Calculated properties

Measurements on Cu2Mg (Fd-3m) find a = 7.021 Å (diffraction).
Task: estimate the MS2 result for Cu2Mg Laves phase.
Answer: lattice constant a 6.943 Å

In the lab, TlInSe2 (I4/mcm) shows a = 8.075, c = 6.847 Å (diffraction).
Task: estimate the r2SCAN meta-GGA result for tetragonal TlInSe2 in I4/mcm.
Answer: lattice constant a 8.178 Å and lattice constant c 6.902 Å

Measurements on NiCeC2 (Amm2) find a = 3.876, b = 4.548, c = 6.161 Å (orthorhombic NiCeC2 type, 300 K, neutron powder diffraction, on the paper's own axes).
Q: What does OFR2 give for NiCeC2 in Amm2, #38?
A: The lattice constant a is 3.802 Å, the lattice constant b is 4.508 Å and the lattice constant c is 5.951 Å.

When ZrGeTe4 (Cmc21) is measured, a = 3.979, b = 15.93, c = 10.996 Å (150 K, diffraction, on the paper's own axes).
Q: What does DFT (PBEsol) give for ZrGeTe4 in Cmc21, #36?
A: The lattice constant a is 3.958 Å, the lattice constant b is 15.940 Å and the lattice constant c is 10.903 Å.

When Co2TiSn (Fm-3m) is measured, a = 6.06 Å (diffraction).
Q: What does BEEF-vdW give for Heusler Co2TiSn in Fm-3m?
A: The lattice constant a is 6.111 Å.

Q: What does revPBE give for ZrPt in Cmcm?
A: The lattice constant a is 3.463 Å, the lattice constant b is 10.463 Å and the lattice constant c is 4.330 Å.

In experiments on Bi7O5F11 (C2), a = 13.524, b = 5.529, c = 9.189 Å (293 K, powder X-ray diffraction, on the paper's own axes).
Task: estimate the SCAN result for Bi7O5F11 in C2, #5.
Answer: lattice constant a 13.474 Å, lattice constant b 5.531 Å, lattice constant c 9.168 Å and cell angle β 95.82 degrees

Experiment gives WOCl4 (I4) a = 8.463, c = 3.989 Å (tetragonal, X-ray powder diffraction).
Q: What does RPBE give for WOCl4 in I4, #79 (remark: it relaxed far from the starting structure)?
A: The lattice constant a is 9.506 Å and the lattice constant c is 5.594 Å.

In the lab, BP (F-43m) shows a = 4.538 Å (sphalerite, 298 K, low-temperature form).
Q: What does HSE06 hybrid DFT give for cubic BP?
A: The lattice constant a is 4.525 Å.

Q: What does r2SCANh give for BaKB5O9 in P21/c, #14?
A: The lattice constant a is 6.678 Å, the lattice constant b is 14.490 Å, the lattice constant c is 8.476 Å and the cell angle β is 104.51 degrees.

In experiments on HgGdCsSe3 (Cmcm), a = 4.276, b = 15.877, c = 11.114 Å (153 K, diffraction, on the paper's own axes).
Q: What does RPBE give for HgGdCsSe3 in Cmcm, #63?
A: The lattice constant a is 4.423 Å, the lattice constant b is 16.927 Å and the lattice constant c is 11.438 Å.

In experiments on ZnF2 (P42/mnm), a = 4.703, c = 3.134 Å (296 K).
Q: What does HSE06 hybrid DFT give for rutile ZnF2 in P42/mnm, #136?
A: The lattice constant a is 4.740 Å and the lattice constant c is 3.143 Å.